DFT results

| crystal | symmetry | system | theory | remark | result | measured |
|---|---|---|---|---|---|---|
| massicot (lead(II) oxide) | - | external pressure of 0.5 GPa | HSE06+D3 | - | calculated direct band gap 3.377 eV; directionally averaged hole effective mass (harmonic mean) 7.016 m_0 | PbO (P4/nmm) at ambient pressure: smallest direct gap = 2.84 eV (300 K, optical absorption) |
| HfZrTiSe$_6$ | Cm | uniaxially strained by +1% along [100] | GAM | doubtful: the gap is so narrow that the bands may be crossed or inverted | calculated direct band gap 0.185 eV | - |
| carbon ditelluride | Pbcn | external pressure of 0.5 GPa | DSH | - | calculated direct band gap 1.564 eV | - |
| anti-K2NiF4-type Ca$_4$As$_2$O | - | under biaxial strain of -0.75% in the (100) plane | DFT (r2SCAN) | - | calculated direct band gap 1.771 eV | - |
| Li$_2$HgGeS$_2$Se$_2$ | Fmm2 | under biaxial strain of +2% in the (001) plane, other dimensions fixed | hybrid DFT (HSE06) | - | calculated direct band gap 2.000 eV; strain-induced change in total energy 5.367 meV atom⁻¹; ⟨σ$_∥$⟩ (tension positive) 1.792 GPa | - |
| C6H8FNS2 | P41 | - | HSEsol | - | calculated direct band gap 4.800 eV | - |
| CsKNaAs | P$\bar{3}$m1 | lattice fixed to that of CsKNaP | DFT-PBEsol | - | calculated direct band gap 0.384 eV | - |
| LiYbTe$_2$ | R$\bar{3}$m | - | hybrid DFT (HSE06) | 4f levels left out | calculated direct band gap 3.093 eV; directionally averaged hole effective mass (harmonic mean) 0.357 m_0; modulus of rigidity (Hill average) 21.80 GPa; aggregate Young's modulus Y (VRH) 54.82 GPa; elastic tensor component C$_{11}$ 76.93 GPa; elastic tensor component C$_{12}$ 19.68 GPa | - |